Calculated properties

BEEF-vdW predicts that LuCo3 in R-3m has a net moment of 0.95 μB/atom. revPBE+D3 predicts that D03 Fe3Ga in Fm-3m has a net moment of 1.50 μB/atom. r2SCAN+D4 predicts that Sr2CuO2Br2 in I4/mmm (remark: in its own antiferromagnetic order) has a net moment of 0.00 μB/atom. vdW-DF3-opt2 predicts that CsCl-type YIr has a net moment of 0.00 μB/atom. r2SCAN+D3 predicts that Yb₂Ni₁₂P₇ in P-6 has a net moment of 0.00 μB/atom. PBE0 predicts that LaRu₄P₁₂ in Im-3 has a net moment of 0.03 μB/atom. GGA-PBEsol predicts that manganese phosphorus triselenide in R-3 (remark: in its own antiferromagnetic order) has a net moment of 0.00 μB/atom. r2SCAN+rVV10 gives bismuth manganite in C2/c a net moment of 0.80 μB/atom. Experimentally, BiMnO3 (C2/c) has a saturation moment per atom of 0.72 μB (monoclinic perovskite). r2SCANh predicts that LaNi₁₂B₆ in Cmc2₁ has a net moment of 0.02 μB/atom. B3LYP predicts that K₃GdF₆ in P2₁/c has a net moment of 0.70 μB/atom. RPBE gives FePS3 in C2/m (remark: in its own antiferromagnetic order) a net moment of 0.00 μB/atom. PBE+U predicts that lacunar spinel GaV₄S₈ in F-43m has a net moment of 0.54 μB/atom. When it is measured, the saturation moment per atom is 0.062 μB. RPBE predicts that Cs2CuCl4 in Pnma has a net moment of 0.14 μB/atom. As measured, Cs2CuCl4 (I4/mmm) has a saturation moment per atom of 0.1457 μB (along c, 2 K, magnetometry). DFT-LDA gives Cu2O(SO4) in C2/m (remark: in its own antiferromagnetic order) a net moment of 0.00 μB/atom. As measured, CuS0.5O2.5 (alloy, C2/m) has a saturation moment per atom of 0.0575 μB (along b, 1.5 K, neutron diffraction). r2SCAN+U gives orthorhombic YFeO3 in Pnma (remark: in its own antiferromagnetic order) a net moment of 0.00 μB/atom. HSEsol predicts that crednerite CuMnO₂ (remark: in its own antiferromagnetic order) has a net moment of 0.00 μB/atom. LAK predicts that millerite (NiS) in R3m (remark: in its own antiferromagnetic order) has a net moment of 0.00 μB/atom. HSE06 hybrid DFT predicts that rock-salt europium monoxide has a net moment of 3.50 μB/atom. Experimentally, EuO (Fm-3m) has a saturation moment per atom of 3.4 μB (NaCl type, 0 K). r2SCAN meta-GGA gives Heusler Ni2MnSn in Fm-3m a net moment of 1.11 μB/atom. As measured, Ni2MnSn (Fm-3m) has a saturation moment per atom of 1.05 μB (L21, spontaneous magnetisation at 4.2 or 5 K). HSE06 hybrid DFT gives EuIn₂As₂ in P6₃/mmc a net moment of 1.40 μB/atom. In experiments on EuIn2As2 (P63/mmc), the saturation moment per atom is 1.4 μB (hexagonal, single crystal, in a saturating field, 5 K, SQUID magnetisation). optB88-vdW gives heazlewoodite (nickel subsulfide) a net moment of 0.00 μB/atom. RPBE predicts that CsGdCdSe3 in Cmcm (remark: in its own antiferromagnetic order) has a net moment of 0.00 μB/atom. rVV10 gives NaCrSi2O6 in C2/c (remark: in its own antiferromagnetic order) a net moment of 0.00 μB/atom. r2SCAN meta-GGA predicts that uranium diarsenide in P4/nmm (remark: in its own antiferromagnetic order) has a net moment of 0.00 μB/atom. revPBE predicts that CaCuP₂O₇ in P2₁/c (remark: in its own antiferromagnetic order) has a net moment of 0.00 μB/atom. AM05 predicts that Sc₂Co in I4/mcm has a net moment of 0.00 μB/atom. BEEF-vdW predicts that Ni₃₁Si₁₂ in P321 has a net moment of 0.00 μB/atom. RPBE predicts that MnPd in Pm-3m (remark: in its own antiferromagnetic order) has a net moment of 0.00 μB/atom. r2SCAN+rVV10 gives B2 ScIr in Pm-3m a net moment of 0.00 μB/atom. PBE+D3 predicts that Ba2GdInSe5 in Cmc21 (remark: in its own antiferromagnetic order) has a net moment of 0.00 μB/atom. r2SCAN+D3 predicts that L21-Ni₂TiAl has a net moment of 0.00 μB/atom. r2SCAN+rVV10 predicts that orthorhombic VIr has a net moment of 0.00 μB/atom.